DFT results

B19 IrW, (001) surface plane, 9.7 Å thick
functional: DFT (PBE)
work function Φ: 5.10 eV

orthorhombic perovskite HfSrO3 (Pnma), (100) surface plane, 11.5 Å thick
functional: PET-MAD-S 1.6+D3(BJ) (machine-learned potential)
specific surface energy: 1.69 J m-2

1T-HfSe2 (P-3m1), isolated sheet, thickness of 4 layers
functional: PBE+D3(BJ)
electron effective mass: 0.33 m₀

Zr3C2 (R-3c), (0001) surface, 8.0 Å film
functional: vdW-DF-C09
work function Φ: 3.67 eV

Sc2AsPO8 (I-4m2), neutral vacant scandium site (site 1 of 2), 36-atom supercell
functional: r2SCAN meta-GGA
average nearest-neighbor outward relaxation at the defect site: 0.108 Å
maximum change in position of a host atom: 0.125 Å

TiRuO4 (Cmmm), (010) surface, 13.2 Å film
functional: DFT (PBEsol)
total magnetic moment per atom: 0.11 Bohr magnetons per atom

SiGe (C2/c)
functional: DFT (PBEsol)
density of states within about 0.4 eV of the Fermi energy: 0.188 states/eV per atom

Sn2Pb2Se5S, isolated sheet
functional: DFT (PBE)
density of states within about 0.4 eV of the Fermi energy: 0.333 states/eV per atom

Ge4Si (I-4m2), manganese dopant on a silicon site, site fraction 1/6
functional: r2SCAN+rVV10
net spin magnetic moment per cell: 3 μB
maximum spin magnetic moment on a single atom: 3.626 μB

Ta4N5 (I4/m), neutral nitrogen self-interstitial, 36-atom supercell
functional: r2SCAN meta-GGA
density of states within about 0.4 eV of the Fermi energy: 0.155 states/eV per atom

TiVCo2Si2 (P21/m), (010) surface, 3.6 Å film
functional: DFT-LDA
density of states within about 0.2 eV of the Fermi energy: 1.038 states/eV per atom

Nb4VS8 (P63/mmc), neutral S vacancy (4-fold site), 26-atom cell
functional: DFT (PBEsol)
average nearest-neighbor outward relaxation at the defect site: 0.004 Å
maximum change in position of a host atom: 0.054 Å

MnGaGe (P4/nmm), (001) surface, 5.9 Å film
functional: CHGNet 0.3.0 (machine-learned potential)
specific surface energy: 0.18 J m-2

GaBSb2 (R3m), (11-20) surface plane, 8.0 Å thick
functional: DFT (PBE)
electron affinity: 4.21 eV

AlInSe2, isolated sheet
functional: PBE+rVV10L
remark: doubtful
IP: 5.96 eV

Al3Cu2 (P-3m1), neutral carbon in an interstitial position, Al-rich limit, 30-atom supercell
functional: PET-MAD-S 1.6 (machine-learned potential)
ΔEf: 2.23 eV

Sn3Si5 (P-43m)
functional: DFT (PBEsol)
average volume per atom: 25.4 Å³/atom

MgAuCa6 (C2/m), (010) surface plane, 8.7 Å thick
functional: DFT (PBEsol)
work function Φ: 2.84 eV

Sn3Ni2Pd4 (Amm2)
functional: optB88-vdW
heat of formation: -0.28 eV/atom

GeSi2 (C2/m), (001) surface plane, H-capped slab of thickness 22.5 Å
functional: DFT (PBE)
electron affinity: 3.82 eV

Mo2Ta2CN (I-4m2)
functional: r2SCAN meta-GGA
density of states within about 0.4 eV of the Fermi energy: 0.429 states/eV per atom

Al4AgCo (R-3m), (11-20) surface plane, 4.1 Å thick
functional: r2SCAN meta-GGA
remark: doubtful: it includes the strain energy of another functional's geometry
specific surface energy: 1.33 J m-2

Bi3AsSe6 (Cm)
functional: MACE-MPA-0+D3(BJ) (machine-learned potential)
remark: without LO-TO splitting
ω_max(Γ): 209 cm-1

Ga3Al2N5 (Cm), O substituting for N (site 4 of 5), 20% O
functional: DFT (PBEsol)
computed largest Eg near the Fermi energy: 1.310 eV
computed energy gap between occupied and unoccupied states: 0.000 eV
experiment: Al0.4Ga0.6N (alloy, wurtzite, P63mc): band gap 4.22 eV (film, 295 K, optical transmission)